Simulation summary

## Mo8ClF47 (I4mm)
HSE06+D3 results
calculated band gap: 4.23 eV

## ThNbGe2 (Pnma)
r2SCAN+rVV10 results
calculated band gap: 0.00 eV

## BaCu2SiS4 (P3121)
HSE results
calculated band gap: 3.26 eV

## GaSi3C3N (Pm)
r2SCANh results
calculated band gap: 3.66 eV

## Sc3Mg3Pd2 (P4/mmm)
r²SCAN results
calculated band gap: 0.00 eV

## B1 magnesium sulphide
GW (G₀W₀@r2SCAN) results
calculated band gap: 4.79 eV

## alpha-potassium tetrabromozincate
an optimally tuned hybrid with spin-orbit coupling results
calculated band gap: 6.94 eV

## Sc2Rh3Au3 (Pmmm)
r²SCAN results
calculated band gap: 0.00 eV

## simple cubic barium bismuthate
r2SCAN+rVV10 results
calculated band gap: 0.00 eV

## NaU3O8 (P-62m)
r²SCAN results
calculated band gap: 1.10 eV

## Mg7Zn16GeS24 (Pm), NSP calculation
r2SCANh results
calculated band gap: 2.59 eV

## CsPrO2 (P63/mmc)
HSE results
remark: 4f levels left out
calculated band gap: 4.25 eV

## MgIrO4 (Cmmm)
r²SCAN results
calculated band gap: 0.00 eV

## litharge-type stannous oxide
HSE results
calculated band gap: 0.75 eV
experiment: band gap = 0.7 eV

## Ba3AgCr4(PO4)8 (P1)
HSE results
calculated band gap: 1.88 eV

## Ir8As23N (Pm)
HSE results
calculated band gap: 0.30 eV

## Ti2WHg (P4/mmm)
r²SCAN results
calculated band gap: 0.00 eV

## wurtzite magnesium telluride
DD-RSH-CAM with spin-orbit coupling results
calculated band gap: 3.79 eV
experiment: band gap = 3.49 eV (β, wurtzite, direct)

## Cs2Mg3SnP4 (Cm)
r²SCAN results
calculated band gap: 0.42 eV

## LaAgZnAs2 (P3m1)
HSE results
calculated band gap: 0.76 eV

## Ca2SnGeSi2O10 (P-1)
HSE results
calculated band gap: 5.53 eV

## ordered Mg0.8Zn0.2O (Cmc21)
HSE results
calculated band gap: 4.54 eV

## K3GeTe3 (C2/c)
DD-RSH-CAM with spin-orbit coupling results
calculated band gap: 2.51 eV

## NbSe2Br2 (P-1)
r2SCAN+rVV10 results
calculated band gap: 1.18 eV

## rhombohedral KNbO3 (R3m)
HSE results
calculated band gap: 3.68 eV

## Y3Si6N11 (P4bm)
TASK results
calculated band gap: 4.38 eV

## GaAlAsP (R3m)
r2SCANh results
calculated band gap: 2.19 eV

## strontium hexaluminate (SrAl12O19) (P63/mmc)
HSE results
calculated band gap: 6.55 eV
experiment: band gap = 7.6 eV (magnetoplumbite, approximate)

## CdI2-type hafnium diselenide
optB88-vdW results
calculated band gap: 0.45 eV
experiment: band gap = 1.13 eV (1T octahedral layered)

## U2Ru2Sn (P4/mbm)
r²SCAN results
calculated band gap: 0.00 eV

## TaNbC (P3m1)
r²SCAN results
calculated band gap: 0.00 eV

## PtSnTe (P213)
r2SCAN+rVV10 results
calculated band gap: 0.18 eV